Computed values

PBEsol+DMFT predicts that cubic Au₃Mo₄O₁₂ (space group Im3̄) (biaxial ε∥ = +2%, (001) plane) has a calculated band gap of 0.00 eV.

PBEsol+DMFT gives tetragonal AlNb₃ (space group P4/mmm) ([110]–[001] shear strain: +3%) a calculated band gap of 0.00 eV. Experiment gives unstrained AlNb3 (Pm-3n) a band gap of 0 eV (a metal, no gap).

HSE12s gives tetragonal P₂Ti₂W (space group P4/mbm) (in the Ti₂WB₂ lattice) a calculated band gap of 0.00 eV.

r2SCAN predicts that rhombohedral Mo₄Nb₂Ta (space group R3m) has a calculated band gap of 0.00 eV.

evGW0@r2SCAN predicts that InAlPAs (space group Cm) has a calculated band gap of 2.04 eV.

PBEsol gives trigonal As₂Ga₃Sb (space group P3̄m1) (in the In₃As₂Sb lattice) a calculated band gap of 0.00 eV.

SCAN+rVV10 predicts that monoclinic Cd₂IrO₄ (space group P2/m) (in the Mn₂IrO₄ lattice) has a calculated band gap of 0.00 eV.

r2SCAN predicts that tetragonal Au₃Ta₂ (space group I4/mmm) (+1% axial strain in the [100] direction) has a calculated band gap of 0.00 eV.